Calculated properties

Calculations on Ga₂PtSiSr (I4mm, #107) (under 10 GPa pressure) with DFT-r2SCAN yield a lattice parameter a of 4.151 Å, a unit-cell edge length c of 10.45 Å, a density ρ of 8.303 g/cm^3, a nearest-neighbor distance averaged over all atoms of 2.552 Å, a minimum first-shell distance around Si of 2.340 Å and a largest Si–ligand distance in the first coordination shell of 2.570 Å. Calculations on Au₃La₂Pd₂ (C2/m, #12) ((010) biaxial strain, ε = -1.5%) with DFT-r2SCAN yield a lattice parameter a of 9.924 Å, a b of 4.487 Å, a unit-cell edge length c of 7.169 Å, a density ρ of 11.95 g/cm^3, a nearest-neighbor distance averaged over all atoms of 2.848 Å and a minimum first-shell distance around Au of 2.808 Å. With rev-vdW-DF2, we obtain for CrMn3Te8 (R-3m) a lattice parameter a of 7.513 Å, a unit-cell edge length c of 18.95 Å, a density ρ of 6.654 g/cm^3 and a nearest-neighbor distance averaged over all atoms of 2.669 Å. With DFT-r2SCAN, we obtain for W5Si3 (I4/mcm) (+1.6% biaxial strain in the (110) plane) a lattice parameter a of 9.647 Å, a unit-cell edge length c of 5.014 Å, a density ρ of 14.29 g/cm^3, a nearest-neighbor distance averaged over all atoms of 2.528 Å, a minimum first-shell distance around W of 2.505 Å and a largest W–ligand distance in the first coordination shell of 3.260 Å. Experimentally, unstrained W5Si3 (W5Si3 type, I4/mcm) has a = 9.605, c = 4.964 Å. Experimentally, unstrained W5Si3 (W5Si3-type, D8m, I4/mcm) has a density of 14.56 g/cm³ (X-ray). With DFT-HSE06, we obtain for Ba₆Bi₂K₃O₃Sb (C2/m, #12) a lattice parameter a of 13.10 Å, a b of 7.656 Å, a unit-cell edge length c of 9.320 Å, a density ρ of 5.434 g/cm^3, a nearest-neighbor distance averaged over all atoms of 2.901 Å and a lattice angle β of the conventional cell of 91.03 deg. Calculations on Ca₂ClFeO₃ (P4/nmm, #129) ((001) biaxial strain, ε = -1%) with DFT-r2SCAN yield a lattice parameter a of 3.797 Å, a unit-cell edge length c of 13.89 Å, a density ρ of 3.639 g/cm^3, a nearest-neighbor distance averaged over all atoms of 2.176 Å, a minimum first-shell distance around O of 1.890 Å and a largest O–ligand distance in the first coordination shell of 1.928 Å. When unstrained Ca2ClFeO3 (P4/nmm) is measured, a = 3.839, c = 13.673 Å. With DFT-PBEsol, we obtain for Mn₂N (Pbcn, #60) (magnetic ordering: ferromagnetic) a lattice parameter a of 4.329 Å, a b of 5.442 Å, a unit-cell edge length c of 4.728 Å, a density ρ of 7.388 g/cm^3 and a nearest-neighbor distance averaged over all atoms of 1.890 Å. Experiment gives Mn2N (phase not stated) a density of 6.51 g/cm³ (X-ray). Calculations on C20H14N4 (P-1) (at 1.5 GPa) with HSE06+D3 yield a lattice parameter a of 5.516 Å, a b of 7.730 Å, a unit-cell edge length c of 8.312 Å, a density ρ of 1.520 g/cm^3, a nearest-neighbor distance averaged over all atoms of 1.156 Å and a minimum first-shell distance around C of 1.076 Å. Calculations on AsNpSe (P4/nmm, #129) with DFT-PBEsol yield a lattice parameter a of 3.911 Å, a unit-cell edge length c of 8.170 Å, a density ρ of 10.39 g/cm^3 and a nearest-neighbor distance averaged over all atoms of 2.821 Å. Experiment gives AsNpSe (P4/nmm) a = 3.972, c = 8.584 Å (ZrSiS type). With DFT-PBEsol, we obtain for MnB4 (Immm) (-2.4% biaxial strain in the (100) plane) a lattice parameter a of 2.966 Å, a b of 4.479 Å, a unit-cell edge length c of 5.219 Å, a density ρ of 4.704 g/cm^3, a nearest-neighbor distance averaged over all atoms of 1.736 Å and a minimum first-shell distance around B of 1.670 Å. As measured, unstrained MnB4 (monoclinic) has a density of 4.45 g/cm³ (theoretical density from lattice). Calculations on Ga₂Mg₂S₅ (P-3m1, #164) ((0001) biaxial strain, ε = +1%) with HSE06+D3 yield a lattice parameter a of 3.724 Å, a unit-cell edge length c of 15.24 Å, a density ρ of 3.160 g/cm^3, a nearest-neighbor distance averaged over all atoms of 2.344 Å, a minimum first-shell distance around Mg of 2.521 Å and a largest Mg–ligand distance in the first coordination shell of 2.619 Å. Calculations on LuMn6Se8 (Fm-3m) (-1% uniaxial strain along [111]) with DFT-PBEsol (remark: not the ground state) yield a lattice parameter a of 11.88 Å, a density ρ of 4.497 g/cm^3, a nearest-neighbor distance averaged over all atoms of 2.506 Å, a minimum first-shell distance around Se of 2.476 Å, a largest Se–ligand distance in the first coordination shell of 2.489 Å and an average transverse strain of 0.409 %. Calculations on Cd₂SSeTe₂Zn₂ (Amm2, #38) ((001) biaxial strain, ε = -0.8%) with DFT-PBEsol yield a lattice parameter a of 4.167 Å, a b of 8.482 Å, a unit-cell edge length c of 12.19 Å, a density ρ of 5.566 g/cm^3, a nearest-neighbor distance averaged over all atoms of 2.504 Å and a minimum first-shell distance around S of 2.412 Å. With DFT-PBEsol, we obtain for ordered Ta₀.₂₅Nb₀.₇₅C (P2₁/m, #11) (under 3 GPa pressure) a lattice parameter a of 6.268 Å, a b of 4.441 Å, a unit-cell edge length c of 7.002 Å, a density ρ of 9.671 g/cm^3, a nearest-neighbor distance averaged over all atoms of 2.205 Å and an average nearest-neighbor distance at the 6-coordinate C site of 2.217 Å. Calculations on CrCs₃O₈ (I-42m, #121) with DFT-r2SCAN yield a lattice parameter a of 7.331 Å, a unit-cell edge length c of 8.130 Å, a density ρ of 4.399 g/cm^3 and a nearest-neighbor distance averaged over all atoms of 1.863 Å. Calculations on Ga₅Mn₂ (P4/mbm, #127) ((001) biaxial strain, ε = -3%) with DFT-r2SCAN yield a lattice parameter a of 8.535 Å, a unit-cell edge length c of 2.724 Å, a density ρ of 7.673 g/cm^3, a nearest-neighbor distance averaged over all atoms of 2.566 Å, a minimum first-shell distance around Mn of 2.561 Å and a largest Mn–ligand distance in the first coordination shell of 2.724 Å. Experimentally, unstrained Ga5Mn2 (κ, Hg5Mn2 type, P4/mbm) has a = 8.8, c = 2.69 Å. Calculations on Mn2Fe9Co (P-6m2) with DFT-PBEsol (remark: doubtful) yield a lattice parameter a of 2.433 Å, a unit-cell edge length c of 23.15 Å, a density ρ of 9.392 g/cm^3, a nearest-neighbor distance averaged over all atoms of 2.379 Å, a minimum first-shell distance around Mn of 2.389 Å and a largest Mn–ligand distance in the first coordination shell of 2.433 Å. With DFT-HSE06, we obtain for Al₄As₈Ga₃In (C2, #5) (under 1.5 GPa pressure) a lattice parameter a of 11.38 Å, a b of 11.39 Å, a unit-cell edge length c of 8.048 Å, a density ρ of 4.640 g/cm^3, a nearest-neighbor distance averaged over all atoms of 2.451 Å and a minimum first-shell distance around Ga of 2.439 Å. Calculations on ErFe₂Mn₄Sn₆ (Cmm2, #35) with DFT-PBE yield a lattice parameter a of 5.436 Å, a b of 9.456 Å and a unit-cell edge length c of 8.972 Å. With DFT-HSE06, we obtain for 3R delafossite CuO₂Y ((10-10) biaxial strain, ε = +1.2%) a lattice parameter a of 3.507 Å, a unit-cell edge length c of 17.32 Å, a density ρ of 4.926 g/cm^3, a nearest-neighbor distance averaged over all atoms of 1.950 Å, a minimum first-shell distance around O of 1.841 Å and a largest O–ligand distance in the first coordination shell of 1.841 Å. In experiments on unstrained CuO2Y (3-layer polytype, R-3m), a = 3.53, c = 17.13 Å (powder). With DFT-r2SCAN, we obtain for CrF₆Sr (R-3m, #166) a lattice parameter a of 7.103 Å, a unit-cell edge length c of 6.843 Å, a density ρ of 4.226 g/cm^3 and a nearest-neighbor distance averaged over all atoms of 1.931 Å. In experiments on it, a = 7.109, c = 6.863 Å. Calculations on layered perovskite O₄RuSr₂ (under 10 GPa pressure) with DFT-r2SCAN yield a lattice parameter a of 3.787 Å, a unit-cell edge length c of 12.54 Å, a density ρ of 6.284 g/cm^3, a nearest-neighbor distance averaged over all atoms of 2.074 Å, a minimum first-shell distance around O of 1.894 Å and a largest O–ligand distance in the first coordination shell of 2.054 Å. When O4RuSr2 (I4/mmm) at ambient pressure is measured, a = 3.86, c = 12.729 Å (100 K, diffraction). When O4RuSr2 (K2NiF4 type, I4/mmm) at ambient pressure is measured, the density is 5.911 g/cm³. With DFT-r2SCAN, we obtain for Nb4WCr3N4 (Amm2) a lattice parameter a of 3.034 Å, a b of 6.060 Å, a unit-cell edge length c of 14.95 Å, a density ρ of 9.273 g/cm^3, a nearest-neighbor distance averaged over all atoms of 2.094 Å and a minimum first-shell distance around N of 2.029 Å. Calculations on ordered Si₀.₅Ge₀.₃Sn₀.₂ (Cm, #8) (+1.5% [001] uniaxial strain) with DFT-r2SCAN yield a lattice parameter a of 13.44 Å, a b of 4.030 Å, a unit-cell edge length c of 10.05 Å, a density ρ of 4.189 g/cm^3, a nearest-neighbor distance averaged over all atoms of 2.434 Å and a minimum first-shell distance around Sn of 2.589 Å. With r²SCAN+rVV10, we obtain for SnC2N2Se2 (P-1) a lattice parameter a of 5.018 Å, a b of 5.813 Å, a unit-cell edge length c of 10.36 Å, a density ρ of 3.711 g/cm^3, a nearest-neighbor distance averaged over all atoms of 1.494 Å and a minimum first-shell distance around Sn of 2.201 Å. With DFT-r2SCAN, we obtain for Co₃FeTi₁₂ (C2/m, #12) ((001) biaxial strain, ε = -1%) a lattice parameter a of 10.07 Å, a b of 8.746 Å, a unit-cell edge length c of 5.400 Å, a density ρ of 5.714 g/cm^3, a nearest-neighbor distance averaged over all atoms of 2.519 Å and a minimum first-shell distance around Fe of 2.480 Å. With DFT-r2SCAN, we obtain for BiGeRb (P6₃mc, #186) a lattice parameter a of 4.314 Å, a unit-cell edge length c of 13.53 Å, a density ρ of 5.591 g/cm^3, a nearest-neighbor distance averaged over all atoms of 3.081 Å, a minimum first-shell distance around Rb of 3.573 Å and a largest Rb–ligand distance in the first coordination shell of 4.314 Å. Calculations on Ac2SeTeF2 (P-3m1) with DFT-HSE06 yield a lattice parameter a of 4.403 Å, a unit-cell edge length c of 8.813 Å, a density ρ of 7.842 g/cm^3 and a nearest-neighbor distance averaged over all atoms of 2.815 Å. With DFT-HSE06, we obtain for Ruddlesden-Popper Sr2SnO4 (I4/mmm) a lattice parameter a of 4.060 Å, a unit-cell edge length c of 12.61 Å, a density ρ of 5.719 g/cm^3, a nearest-neighbor distance averaged over all atoms of 2.144 Å, a minimum first-shell distance around Sn of 2.030 Å and a largest Sn–ligand distance in the first coordination shell of 2.057 Å. In experiments on it, a = 4.037, c = 12.53 Å (K2MgF4 type). With r²SCAN+D3(BJ), we obtain for BrHHfSe (R3m, #160) a lattice parameter a of 3.553 Å, a unit-cell edge length c of 20.42 Å, a density ρ of 7.551 g/cm^3 and a nearest-neighbor distance averaged over all atoms of 2.376 Å. With DFT-HSE06, we obtain for Al₃As₃In₂Sb₂ (Imm2, #44) ((001) biaxial strain, ε = +0.5%) a lattice parameter a of 4.282 Å, a b of 4.283 Å, a unit-cell edge length c of 30.05 Å, a density ρ of 4.693 g/cm^3, a nearest-neighbor distance averaged over all atoms of 2.580 Å and a minimum first-shell distance around In of 2.646 Å. With DFT-r2SCAN, we obtain for CoGe₈IrPd₂ (C2, #5) (under 9 GPa pressure) a lattice parameter a of 5.776 Å, a b of 11.15 Å, a unit-cell edge length c of 5.713 Å, a density ρ of 9.435 g/cm^3, a nearest-neighbor distance averaged over all atoms of 2.463 Å and a minimum first-shell distance around Ir of 2.529 Å.